Calculated properties

AlInO3 (R32), biaxially strained by +1% in the (10-10) plane by SevenNet-l3i5+D3(BJ) (machine-learned potential) => volume per atom 10.8 A^3/atom
omeiite (OsAs2) (Pnnm) by r²SCAN => volume per atom 17.0 A^3/atom; vs experiment: volume = 16.82 Å³/atom (diffraction)
ordered PdGe0.5Si0.5 (P21), biaxially strained by +0.8% in the (001) plane by PBEsol => volume per atom 14.9 A^3/atom
Na3Cl2Br (I4/mmm), +3% biaxial strain in the (110) plane by PBE => volume per atom 25.6 A^3/atom